Computed values

Task: estimate the PET-MAD-S 1.6 (machine-learned potential) result for Cs2SrCaH6 in Fm-3m.
Answer: volume 21 Å³/atom

Task: estimate the PBEsol result for MgGaAlSeS$_2$Te in P1, No. 1 (remark: without LO-TO splitting).
Answer: highest zone-center phonon 428 cm-1

Q: What does HSE06 give for Ti$_6$SeO$_5$ in P$\bar{6}$2m, No. 189?
A: The shear modulus (Hill average) is 143.3 GPa, the Young's modulus (Hill average) is 354.0 GPa, the highest zone-centre vibration of the computed cell is 498.7 cm⁻¹, the energy of mixing from TiO and TiSe in the P-6m2 structure is 256.0 meV/atom, the Poisson's ratio (Hill average) is 0.235 and the longitudinal speed of sound in a polycrystal is 8.471 km/s.

Q: What does MGGAC give for SrO$_2$ (strontium peroxide) in Immm, No. 71 (uniaxial strain ∥ [100]: +2%)?
A: The calculated smallest direct gap is 3.262 eV.

Task: estimate the MS0 result for Na$_2$ScSbSe$_4$ in P2/m, No. 10.
Answer: volume 25 Å³/atom

Task: estimate the r2SCAN+rVV10 result for Cu$_2$O (cuprous oxide) in P4$_3$2$_1$2, No. 96.
Answer: energy relative to the Pn-3m structure 143.0 meV/atom

Task: estimate the DD-RSH-CAM result for PbCd$_2$ZnSe$_4$ in Pm, No. 6 (biaxially strained by +1.2% in the (001) plane).
Answer: calculated smallest direct gap 2.244 eV

Q: What does r2SCAN+rVV10 give for Ga2Si4O11 in P-1?
A: The electron effective mass is 0.50 m_e.

Task: estimate the evGW@r2SCAN result for Na$_2$PdClBr$_3$ in Amm2, No. 38.
Answer: calculated band gap 3.9 eV

In experiments on CuAlSe2 (I-42d), the band gap is 2.7 eV.
Task: estimate the HSE06+D3(BJ) result for CuAlSe$_2$ (copper aluminum diselenide) in R3m, No. 160 (remark: doubtful).
Answer: calculated band gap 0.3 eV

Task: estimate the r2SCAN+D3(BJ) result for LuSbO4 in I41/a.
Answer: volume 12 Å³/atom

Task: estimate the HISS result for MgZrIrNi in F$\bar{4}$3m, No. 216 (remark: without LO-TO splitting).
Answer: highest zone-center phonon 307 cm-1

Task: estimate the PBEsol result for K$_2$RuO$_2$F in P$\bar{3}$m1, No. 164.
Answer: magnetic moment 0.1 μB/atom

Task: estimate the SevenNet-l3i5 (machine-learned potential) result for RbSrCaO$_6$I in R3, No. 146.
Answer: bulk modulus 56 GPa

Task: estimate the PBEsol result for BaSrZn$_2$O$_4$ in Pmn2$_1$, No. 31.
Answer: transverse speed of sound in a polycrystal 2.827 km/s and elastic Debye temperature 386.4 K

In experiments on unstrained ZnO (P63mc), the highest zone-centre phonon is 551.7 cm⁻¹ (single crystal, 10 K, inelastic neutron scattering).
Task: estimate the LDA result for ZnO (zinc oxide) (biaxially strained by +2.4% in the (10$\bar{1}$0) plane) (remark: without LO-TO splitting).
Answer: highest zone-center phonon 546 cm-1